{"compound": "Bi4Sb2STe8", "space_group": "C2/m, #12", "method": "HSE06 hybrid DFT", "theoretical smallest direct gap [eV]": 0.620}
{"compound": "InAlNSb", "space_group": "P3m1, #156", "method": "DFT (PBEsol)", "density of states within about 0.2 eV of the Fermi level [states/eV per atom]": 0.228}
{"compound": "LaCo2GeSi(100) slab", "space_group": "I4mm, #107", "system": "t_film = 8.0 Å", "method": "PET-OMAD-S (machine-learned potential)", "surface energy [J/m²]": 1.53}
{"compound": "KSrCO3F(11-20) slab", "space_group": "P-6m2, #187", "system": "t_film = 13.1 Å", "method": "DFT (PBE)", "electron affinity [eV]": 1.78}
{"compound": "HfTiN2BrCl", "space_group": "Pm", "method": "SevenNet-0+D3(BJ) (machine-learned potential)", "bulk modulus [GPa]": 41}
{"compound": "RhAuPb4", "space_group": "I422", "system": "(100) surface, 10.4 Å film", "method": "PET-OMat-S (machine-learned potential)", "surface energy [J/m²]": 0.33}
{"compound": "ZnGeN2(010) slab", "space_group": "P21/c, #14", "system": "t_film = 9.6 Å", "method": "DFT-LDA", "theoretical smallest direct gap [eV]": 1.615, "measured": "ZnGeN2 (Pna21): band gap = 3.4 eV (vapor-liquid-solid grown, photoluminescence)"}
{"compound": "YLuSi2O7", "space_group": "C2, #5", "method": "DFT (PBEsol)", "mean distance from Lu to its 6 nearest neighbours [Å]": 2.213, "mean distance from Y to its 6 nearest neighbours [Å]": 2.262}
{"compound": "GaAl2P3", "space_group": "P1, #1", "system": "Zn_Al center (site 2 of 4), on 1 of 8 sublattice sites", "method": "r2SCAN meta-GGA", "remark": "doubtful: it includes the strain energy of another functional's geometry", "substitution energy [eV]": 1.64}
{"compound": "InAl2GaO6", "space_group": "R3, #146", "method": "GW (G0W0 from PBE)", "theoretical band gap [eV]": 5.16}
{"compound": "HgIn2Se4", "space_group": "C2, #5", "method": "PET-OMat-S (machine-learned potential)", "volume [Å³ per atom]": 30.6, "measured": "HgIn2Se4 (I-4): volume = 28.00 Å³/atom (diffraction)"}
{"compound": "rock-salt RbH(110) slab", "system": "t_film = 10.5 Å", "method": "HSE06@PBE", "ionization energy [eV]": 3.86}
{"compound": "alpha-quartz SiO2(0001) slab", "system": "t_film = 7.3 Å", "method": "DFT (PBE)", "ionization energy [eV]": 8.49, "measured": "SiO2 (amorphous): ionisation energy = 9.4 eV"}
{"compound": "WMo3", "space_group": "Immm", "system": "Ta substituting for Mo (next to 6 Mo and 2 W), 3.7% Ta", "method": "DFT (PBEsol)", "density of states within about 0.4 eV of the Fermi level [states/eV per atom]": 0.579}
{"compound": "ScAlSb2", "space_group": "R3m", "system": "(11-20) surface, 4.5 Å film", "method": "HSE06 hybrid DFT", "remark": "doubtful: the cells may differ in a second way, such as a distortion that only some of them made, so their differences needn't come from the stated change", "ionization energy [eV]": 5.31}
{"compound": "Ag2Cu2Al", "space_group": "R3m, #160", "method": "MACE-MPA-0 (machine-learned potential)", "lowest optical phonon at the zone centre (negative if imaginary) [cm⁻¹]": 48.20}